DFT results

- orthorhombic TaNbO5 [#65]: GGA-PBE volume 19.2 Å³/atom
- tetragonal Ni9Al2Ge [#123], +2.25% biaxial strain in the (100) plane, other dimensions held: r²SCAN largest spin moment on one atom 0.396 μB
- orthorhombic TiSiO4 (titanium orthosilicate) [#30], -3% biaxial strain in the (001) plane: SevenNet-l3i5 (machine-learned potential) energy relative to the unstrained cell 24.86 meV/atom, mean in-plane stress, positive in tension -14.69 GPa
- rhombohedral ordered Hf0.75Ti0.25W2 [#160], +1.6% uniaxial strain along [0001]: GGA-PBEsol volume 17.9 Å³/atom
- orthorhombic SrTiO3 (STO) [#38], -2% biaxial strain in the (010) plane: GGA-PBE lattice constant a 3.851 Å, lattice constant b 5.655 Å, lattice constant c 5.499 Å, density 5.088 g/cm³, mean distance to the nearest neighbour 2.055 Å, shortest distance from Sr to its first shell of neighbours 2.654 Å; vs measured: unstrained SrTiO3 (perovskite, Pm-3m): density 5.12 g/cm³ (from unit-cell volume)
- hcp Fe [P63/mmc]: MEAM (force field) volume 11.8 Å³/atom; vs measured: Fe (Im-3m): volume 11.64 Å³/atom (10 K, diffraction)
- orthorhombic Cr2OSeBr2 [#25], on the lattice of Cr2OSBr2: rev-vdW-DF2 largest spin moment on one atom 3.032 μB
- tetragonal Fe6CoPt [#123], -2% uniaxial strain along [110]: EAM (force field) volume 11.4 Å³/atom
- cubic ZrNbF6 [#225], +3% biaxial strain in the (001) plane: GGA-PBEsol density of states within about 0.2 eV of the Fermi level 1.081 states/eV per atom, energy relative to the unstrained cell 23.83 meV/atom, mean in-plane stress, positive in tension 7.072 GPa
- hexagonal InGaO3 [#194], -0.8% biaxial strain in the (0001) plane: GGA-PBE mean electron effective mass 0.18 m_e
- orthorhombic Nb3VO8 [#21]: DFT-LDA net magnetic moment 0.00 μB/atom
- rhombohedral Mg3Zn4S2Se5 [#160], +2.25% shear strain between [1-100] and [0001]: GGA-PBE mean electron effective mass 0.15 m_e
- orthorhombic Cs2ZnS2 [#72], +1.5% biaxial strain in the (001) plane: SevenNet-l3i5 (machine-learned potential) volume 34.3 Å³/atom
- hexagonal iron germanide, spins ferromagnetic: DFT-LDA density of states within about 0.4 eV of the Fermi level 0.795 states/eV per atom, spin polarisation near the Fermi level -51.26 %, largest spin moment on one atom 1.433 μB; vs measured: FeGe (P6/mmm): ordered moment 1.6 μB (single crystal, for Fe, 4.2 K, single-crystal neutron diffraction)
- tetragonal SrCdO2 [#123], on the lattice of SrFeO2: DFT-LDA density of states within about 0.2 eV of the Fermi level 0.162 states/eV per atom, mean Fermi velocity 7.433 10⁵ m/s
- rhombohedral NiSnO3 (nickel stannate) [#148]: r²SCAN density 6.727 g/cm³, mean distance to the nearest neighbour 2.040 Å, lattice constant a 5.259 Å, lattice constant c 13.94 Å, mean distance from the Ni site to its 6 nearest neighbours 2.095 Å
- L12 yttrium trialuminide [#221]: r²SCAN bulk modulus 82 GPa
- InGaSSe, sheet: PW91 calculated smallest direct gap 1.321 eV
- orthorhombic PdNi2 [#71], +1.5% uniaxial strain along [001], other dimensions held: GGA-PBE (remark: doubtful) uniaxial stress, positive in tension 3.729 GPa
- delafossite-type copper tantalum nitride, +0.8% biaxial strain in the (10-10) plane: GGA-PBE hole mass (harmonic mean over directions) 0.342 m_e, energy relative to the unstrained cell 1.986 meV/atom, mean in-plane stress, positive in tension 3.665 GPa
- SrPbBr4 [P4/nmm], at 8 GPa: r2SCAN+D3(BJ) change in volume -20.23 %
- monoclinic Ta4Co6RuCu [#8]: vdW-DF net magnetic moment 0.16 μB/atom
- trigonal Zn3STe2 [#156]: GGA-PBE mean electron effective mass 0.09 m_e
- tetragonal Cu2NiO3 [#131]: GGA-PBE volume 10.9 Å³/atom
- rhombohedral ordered Ga0.75Al0.25As [#160], -1% uniaxial strain along [1-100]: GGA-PBEsol mean transverse strain 0.241 %
- trigonal Sc2O3 (scandia) [#164]: MACE-MPA-0+D3(BJ) (machine-learned potential) volume 11.0 Å³/atom; vs measured: Sc2O3 (Ia-3): volume 11.89 Å³/atom (296 K, diffraction)
- MnAl [Pm-3m]: GGA-PBE density of states within about 0.2 eV of the Fermi level 1.000 states/eV per atom, mean Fermi velocity 2.692 10⁵ m/s, spin polarisation near the Fermi level -83.24 %, largest spin moment on one atom 1.844 μB; vs measured: MnAl (τ, P4/mmm): ordered moment 1.94 μB (for Mn)
- monoclinic Co2CuAl3 [#12], -1.2% biaxial strain in the (001) plane: EAM (force field) (remark: doubtful: it relaxed to a cell whose proportions differ from the given one's by over 8%) volume 13.7 Å³/atom
- cubic Lu6AuHg [#200]: PET-MAD-S 1.6 (machine-learned potential) (remark: without LO-TO splitting) highest zone-center phonon frequency 168 cm-1
- HgBr2 (mercury(II) bromide), atomically thin sheet: DFT-LDA (remark: without LO-TO splitting) highest zone-center phonon frequency 175 cm-1
- SnO2 [P42/nmc]: mBJ calculated smallest direct gap 2.829 eV; vs measured: SnO2 (P42/mnm): band gap 3.47 eV (298 K)
- O3-sodium cobalt oxide, at 20 GPa: SCAN calculated smallest direct gap 2.499 eV